Computed values

crystal  space group  functional  bulk modulus [GPa]  experiment
barium manganese tungsten oxide BaMnWO6  P312, No. 149  PBEsol  102  -
Sr3RhC3P2N  Pm, No. 6  PBEsol  31  -
GaSe  Fm-3m  GAM  40  GaSe (P-6m2): bulk modulus = 28.6 GPa (the Reuss average, which is a lower bound, from measured elastic constants)
Co3Ga2  P4/mmm  PET-OMat-S (machine-learned potential)  172  -
strontium palladium phosphide SrPdP  P-6m2, No. 187  SevenNet-0 (machine-learned potential)  73  -
MgRuGa  Amm2  PBEsol  134  -
intermetallic SrMgAu5  I-4m2, No. 119  PET-OMAD-S (machine-learned potential)  98  -
MnSbTe  P21/c, No. 14  PET-OMat-S (machine-learned potential)  94  -